How well do first-principles methods describe C2H6Zn (P21/c)?

Volume
- calculated, CHGNet 0.3.0+D3(BJ) (machine-learned potential): 8.877 Å³/atom
- calculated, rVV10: 9.589 Å³/atom
- calculated, r²SCAN+rVV10: 9.174 Å³/atom
- calculated, HSE06+D3(BJ): 9.727 Å³/atom
- calculated, HSE06+D3: 9.969 Å³/atom
- calculated, PET-OMAD-S+D3(BJ) (machine-learned potential): 8.624 Å³/atom
- calculated, vdW-DF3-opt2: 9.39 Å³/atom
- calculated, r²SCAN+D3(BJ): 9.257 Å³/atom
- calculated, PET-MAD-S 1.6+D3(BJ) (machine-learned potential): 9.417 Å³/atom
- expt.: 10.61 Å³/atom (150 K, diffraction)